Computed values

## NaPrTiO$_{4}$ [#129]
PET-OMat-S (machine-learned potential) results
volume: 13 Å^3/atom

## Sr$_{4}$IrPt$_{3}$Si$_{4}$ [#121]
PET-MAD-S 1.6 (machine-learned potential) results
volume: 26 Å^3/atom

## In$_{3}$Ga$_{2}$As$_{2}$PSb$_{2}$ [#5]
PBEsol results
remark: doubtful: it relaxed to a cell whose proportions differ from the given one's by over 8%
volume: 28 Å^3/atom

## MgRh$_{2}$Al [#123]
r2SCAN results
volume: 14 Å^3/atom

## InGaP$_{2}$ [#123]
PET-MAD-S 1.6 (machine-learned potential) results
volume: 19 Å^3/atom

## AuAlS$_{2}$ [#12]
PBEsol results
volume: 19 Å^3/atom

## BaZnO$_{2}$ (barium zincate) [#63]
HSE06 results
volume: 16 Å^3/atom
experimental value: BaZnO2 (P3121): volume = 17.00 Å³/atom (diffraction)

## Pd$_{7}$CuP$_{2}$ [#139]
r2SCAN results
volume: 15 Å^3/atom

## Ba$_{3}$CaLa$_{2}$N$_{4}$ [#6]
vdW-DF2 results
volume: 28 Å^3/atom

## Pt$_{4}$Pd$_{5}$Zn$_{4}$ [#87]
r2SCAN results
volume: 14 Å^3/atom

## SrPdIn [#62]
r2SCAN results
volume: 25 Å^3/atom

## Sr$_{2}$TeSe$_{5}$ [#35]
r2SCAN results
volume: 27 Å^3/atom

## Ni$_{2}$PdCd$_{4}$ [#139]
PET-OMat-S (machine-learned potential) results
volume: 17 Å^3/atom

## Ti$_{4}$Pd$_{4}$Zn [#139]
r2SCAN results
volume: 15 Å^3/atom

## TaMoC$_{2}$ [#123]
PBEsol results
volume: 11 Å^3/atom

## Sc2Mn2CoAl [C2/m]
PET-OMat-S (machine-learned potential) results
volume: 15 Å^3/atom